First-principles data

PBEsol gives SiZrTi2O8 [P422, #89] a median optical transition energy of 6.079 eV.
r2SCAN predicts that SrCuO2 [Cmcm, #63] (+2.25% [001]/[100] shear strain) has an average nearest-neighbor distance ⟨dNN⟩ of 2.043 Å, a shortest Sr nearest-neighbour distance of 2.488 Å and a d_max from Sr to its first coordination shell of 2.701 Å.
r2SCAN predicts that FeCo4Zn [C2/m, #12] has a net magnetic moment μ of 1.57 μB per atom.
HSE12 predicts that BaZnSi [P63/mmc, #194] has a N(E) within ~0.2 eV of EF of 0.106 states/eV per atom.
mBEEF gives CuSO4 (cupric sulfate) [C2/c, #15] a volume per atom of 13.4 Å³/atom. Experimentally, CuSO4 (Pnma) has a volume of 11.27 Å³/atom (100 K, diffraction).
MACE-MPA-0 (machine-learned potential) predicts that InPbIO6 [P312, #149] has a ΔEf of -1.09 eV atom⁻¹.
PET-OMAD-S (machine-learned potential) gives Zr3GeP [P-1, #2] a ΔEf of -0.94 eV atom⁻¹.
PBEsol gives La4FeCuCo2Ge8 [Cm, #8] a N(E) within ~0.4 eV of EF of 0.587 states/eV per atom.
LDA gives Pd2CuAl [P4/mmm, #123] a N(E) within ~0.2 eV of EF of 0.172 states/eV per atom and an average Fermi velocity of 7.099 10⁵ m/s.
AK13 gives SrInCuS2Se [Cmcm, #63] a theoretical band gap of 0.87 eV.
PBEsol predicts that BaVSe3 [Pm-3m] has a net magnetic moment μ of 0.21 μB per atom.
rVV10 predicts that C34H20F4O2 [P-1, #2] (6 GPa) (remark: doubtful: the cell isn't fully relaxed) has a conduction-band effective mass of 1.66 m0.
PBEsol gives ThRhAs [F-43m, #216] a lowest photon energy hν with α ≥ 10 μm⁻¹ of 1.276 eV, a R(589 nm) of 37.61 %, a RI at 589 nm of 2.841, an absorption index k at 589 nm of 1.860, a RI at 193 nm of 1.751 and an absorption index k at 193 nm of 2.814.
vdW-DF-cx predicts that Sr2PtH4 [I4/mmm, #139] has a ΔEf of -0.73 eV atom⁻¹.
WC predicts that AuSn4InSb4 [P2, #3] (6 GPa) has a volume per atom of 24.9 Å³/atom.
PBEsol predicts that RhCoNi2Pt2 [Cm, #8] has a crystallographic density Dx of 14.56 g cm⁻³, an average nearest-neighbor distance ⟨dNN⟩ of 2.501 Å, an a of 9.865 Å, a unit-cell parameter b of 2.662 Å, a c lattice constant of 6.023 Å and a β angle of the conventional unit cell of 105.1 degrees.